NaFeO2 in P41212 (started as P212121) was studied in DFT (PBEsol) (remark: not the ground state), where its volume equals 14.0 Å³/atom. When NaFeO2 (Pna21) is measured, the volume is 13.60 Å³/atom (diffraction).
Within DFT (PBE), tetragonal Mn2ZnAl intermetallic in P4/mmm, No. 123 is found to have a net moment of 1.27 μB/atom.
tetragonal potassium copper oxide KCuO in I4/mmm, No. 139 was studied in DFT (PBEsol), where its theoretical band gap equals 1.25 eV.
tetragonal ordered Ca0.5Sr0.5SnO3 in P4/mmm, No. 123 was studied in DFT (PBEsol), where its energy of formation equals -2.25 eV/atom.
Within DFT-LDA, rhombohedral Ge2C3 in R3m, No. 160 (biaxial ε∥ = -1.5%, (0001) plane) is found to have a density of states within about 0.2 eV of the Fermi level of 0.123 states/eV per atom.
Within revPBE, hexagonal palladium germanide Pd2Ge in P6_3/mmc, No. 194 is found to have a density of states within about 0.2 eV of the Fermi level of 0.569 states/eV per atom.
Within HSEsol, trigonal ordered Sn0.25Ge0.75 in P3m1, No. 156 (-2.4% [0001] uniaxial strain) is found to have a theoretical band gap of 0.00 eV.
Within DFT (PBEsol), MgZnHf2O6 in R3 (-1.6% biaxial strain in the (0001) plane) is found to have a volume of 11.2 Å³/atom.
Within DFT (PBEsol), Li2MgSb in P63/mmc is found to have a lowest optical phonon at the zone centre (negative if imaginary) of -127.3 cm⁻¹.
Within DFT (PBEsol), ilmenite-type AgSbO3 is found to have a volume of 13.7 Å³/atom. As measured, AgSbO3 (Fd-3m) has a volume of 13.44 Å³/atom (298 K, diffraction).
Within DFT-LDA, PbSnNb2O6 in P4/mmm is found to have an energy of formation of -2.38 eV/atom.
tetragonal FeRu intermetallic in P4/nmm, No. 129 was studied in AM05, where its energy of formation equals 0.11 eV/atom.
Within r2SCAN+rVV10, monoclinic ordered MoS0.75Te1.25 in Cm, No. 8 (-2.4% [010] uniaxial strain) is found to have a lattice constant a of 28.38 Å, a lattice constant b of 3.317 Å, a lattice constant c of 5.901 Å, a density of 6.796 g/cm³, a mean distance to the nearest neighbour of 2.530 Å and a shortest distance from Te to its first shell of neighbours of 2.690 Å.
Within DFT (PBEsol), trigonal ordered Cd0.5Zn0.5S in P3m1, No. 156 (biaxial ε∥ = +1.5%, (11-20) plane) is found to have a strain normal to the (11-20) plane of -1.459 %.
Within DFT (PBE), Y2Sc3N5 in Immm (remark: doubtful: it includes the strain energy of another functional's geometry) is found to have an energy of formation of -1.86 eV/atom.
cubic cobalt nickel silicide CoNi3Si8 in Pm-3m, No. 221 (biaxial ε∥ = -1.5%, (111) plane) was studied in PET-OMat-S (machine-learned potential), where its energy relative to the unstrained cell equals 4.085 meV/atom and its mean in-plane stress, positive in tension equals -3.406 GPa.